crystal; space group; case; measured; theory; remark; result
α-SeSn; Pnma, #62; two-dimensional (2D) nanosheet, 4-layer slab; SeSn (alpha phase, Pnma): band gap 1.4 eV (few layers, film, 6 layers, 4.2 K, scanning tunneling spectroscopy); DFT-LDA; -; calculated bandgap energy 0.6 eV
BP; P-6m2, #187; two-dimensional (2D) nanosheet, 3-layer slab; -; optB86b-vdW; -; electron affinity χ 4.4 eV
CdMgS4Zn2; P3m1, #156; neutral Vac_{S} defect (next to 1 Cd and 3 Zn), 32-atom supercell, elemental reference states; -; DFT-LDA; doubtful: it includes the strain energy of another functional's geometry; ΔE_f 3.8 eV
D019 MoCo3; P63/mmc; (10-10) surface, 13.3 Å film; -; RPBE; -; workfunction 4.1 eV